GW (G₀W₀@PBE) run on monoclinic LiAsSe2 in C2/m finished: computed energy band gap = 0.7 eV; vs lab value: LiAsSe2 (Cc): optical gap = 1.06 eV (at an unstated temperature)
HSE run on cubic GaCr3O in Pm-3m, using the Cr3GaN cell parameters finished: computed energy band gap = 0.0 eV
SCAN run on orthorhombic zinc indium selenide in Aem2, under biaxial strain of +2.4% in the (001) plane finished: computed energy band gap = 1.2 eV; vs lab value: unstrained ZnIn2Se4 (phase not stated): band gap = 1.82 eV (one of three discrepant reported values)
rVV10 run on SrCeCuO4 in I4mm finished: computed energy band gap = 0.0 eV